Compound, Symmetry, System, experiment, Theory, Remark, Result
3R-tantalum(IV) selenide, -, at 6 GPa, TaSe2 (P63/mmc) at ambient pressure: volume 21.75 Å³/atom (diffraction), r²SCAN+D3(BJ), -, volume per atom 20 Å3/atom
Mg₄GeTe₃S₂, "Cm, No. 8", -, -, DFT-r2SCAN, -, min. optical phonon freq. at Γ (imag. as negative) -105.5 cm^-1
ZrTiAu, "I4mm, No. 107", -, -, DFT (LDA), -, elastic stiffness constant C13 137.2 GPa; elastic stiffness constant C33 192.7 GPa; elastic stiffness constant C44 81.64 GPa; Hill-averaged Poisson ratio 0.340; aggregate compressional wave velocity VP 4.686 km s⁻¹; transverse wave speed cT in a polycrystalline solid 2.306 km s⁻¹
CsRbAs2F8, C2, -, -, DFT-PBEsol, doubtful, direction-averaged hole mass mh (harmonic mean) 7.287 mₑ
Sn₂Si₃Ge₃, "Pm, No. 6", -, -, LAK, doubtful: it includes the strain energy of another functional's geometry, mixing enthalpy with respect to Pmn21 SnGe₃ and Pmn21 SnSi₃ 24.08 meV/atom
NaCa₂InBr₆, "R3, No. 146", -, -, r²SCAN+rVV10, -, formation energy -2.0 eV/atom
Cs2MoOI5, I4mm, -, -, DFT (LDA), not the ground state, net magnetization 0.1 μ_B/atom
In₆P₃AsSb₂, "P3m1, No. 156", -1% uniaxial strain along [1-100], -, DFT-PBEsol, -, min. optical phonon freq. at Γ (imag. as negative) 24.26 cm^-1
Na3Pd, I4/mmm, -, -, DFT-HSE06, -, volume per atom 24 Å3/atom
Al₃NPAs, "Imm2, No. 44", at 7.5 GPa, -, r²SCAN0, -, computed minimum direct energy gap 2.304 eV
Sc₆AlN₇, "Immm, No. 71", -, -, DFT-r2SCAN, without LO-TO splitting, maximum zone-center phonon frequency (no LO-TO splitting) 715 cm^-1
Hg₇S₆Se, "R3m, No. 160", -, -, DFT-r2SCAN, -, formation energy -0.2 eV/atom
LaCo2Si2, Fmmm, -, -, DFT-HSE06, -, mean density of states in a window of roughly ±0.4 eV centred on EF 0.294 states/eV per atom; largest normal-mode wavenumber at the simulation cell's Brillouin-zone center 389.0 cm^-1
WTi₂Si₆, "C222, No. 21", on the lattice of WMo2Si6, -, SCAN, -, mean density of states in a window of roughly ±0.2 eV centred on EF 0.276 states/eV per atom
K₂Na₂ZrS₃Se, "Cm, No. 8", -, -, DFT-r2SCAN, -, average first-shell bond length around the K site 3.825 angstrom
In₆PSb₃As₂, "C2, No. 5", -, -, PET-MAD-S 1.6 (machine-learned potential), -, volume per atom 31 Å3/atom
MoSi2-type Ti₂Pd, "I4/mmm, No. 139", -, -, DFT (LDA), without LO-TO splitting, maximum zone-center phonon frequency (no LO-TO splitting) 324 cm^-1
barium zirconium oxide, "I4/mcm, No. 140", -, BaZrO3 (Pm-3m): electronic permittivity 4, AM05, -, mean high-frequency relative permittivity 4.915; static refractive index n(0) averaged over directions 2.217; birefringence Δn (ne − no) 0.009
MgBe₄CdTe₆, "P3, No. 143", -, -, DFT-PBEsol, -, aggregate compressional wave velocity VP 4.063 km s⁻¹; transverse wave speed cT in a polycrystalline solid 2.215 km s⁻¹; elastic-constant Debye temperature TD 249.6 K
Rb₄AlGa₃Si₂Ge₂, "Imm2, No. 44", -, -, PET-MAD-S 1.6 (machine-learned potential), -, volume per atom 30 Å3/atom
LuBrI₂, "P2₁/m, No. 11", -, -, PET-OMat-S+D3(BJ) (machine-learned potential), -, volume per atom 36 Å3/atom
PtGeSi, "Imm2, No. 44", -, -, DFT-HSE06, -, min. optical phonon freq. at Γ (imag. as negative) -58.07 cm^-1
Ba2STe, R-3m, -, -, DD-r²SCANH, -, computed energy gap 2.9 eV
Ti2PdSi2, Immm, -, -, DFT-HSE06, -, B0 170 GPa
magnesium selenide, "P4₂/mnm, No. 136", +0.8% biaxial strain in the (100) plane, -, PBEsol+D4, -, total (electronic + ionic) dielectric constant 7
Hg2Cd4TeSSe4, Cm, -, -, Stillinger-Weber (force field), -, Voigt–Reuss–Hill shear modulus 25.38 GPa; Hill-averaged Young's modulus 65.44 GPa; largest normal-mode wavenumber at the simulation cell's Brillouin-zone center 352.7 cm^-1; mixing enthalpy with respect to P3m1 HgCd₂SSe₂ and P3m1 HgCd₂TeSe₂ 2.111 meV/atom; Hill-averaged Poisson ratio 0.289; aggregate compressional wave velocity VP 3.633 km s⁻¹
Mg₂PN₃, "Cmc2₁, No. 36", +1% biaxial strain in the (100) plane, "Mg2PN3 (Cmc21): a = 9.759, b = 5.635, c = 4.743 Å (diffraction, on the paper's own axes)", DFT-r2SCAN, -, lattice constant a 9.661 angstrom; b lattice parameter 5.710 angstrom; cell length c 4.754 angstrom; ρ_calc 3.080 g/cm3; average nearest-neighbor distance ⟨dNN⟩ 1.782 angstrom; shortest Mg–neighbor distance in the first coordination shell 2.070 angstrom
CdMnSn, "P4/nmm, No. 129", -, -, DFT (LDA), not the ground state, mean density of states in a window of roughly ±0.4 eV centred on EF 0.794 states/eV per atom; maximum site-projected spin moment 3.231 Bohr magnetons
Sn₃Pb₃Si₂, "P3m1, No. 156", -, -, MS1, -, mean density of states in a window of roughly ±0.2 eV centred on EF 0.202 states/eV per atom
AgGa₃As₂Se₂, "P4̄m2, No. 115", +2.4% biaxial strain in the (110) plane, -, PET-MAD-S 1.6+D3(BJ) (machine-learned potential), -, volume per atom 24 Å3/atom
Hf₂CrN₃, "Immm, No. 71", "+1.5% biaxial strain in the (001) plane, other dimensions held", -, PBEsol+DMFT, -, largest paramagnetic-state d-shell local moment at long times 2.584 Bohr magnetons; maximum short-time (τ = 0) d-shell moment 2.955 Bohr magnetons
Lu₂CN₂O₂, "P6₃/mmc, No. 194", -, -, HLE16, -, mean high-frequency relative permittivity 3.475; static refractive index n(0) averaged over directions 1.864; birefringence Δn (ne − no) 0.307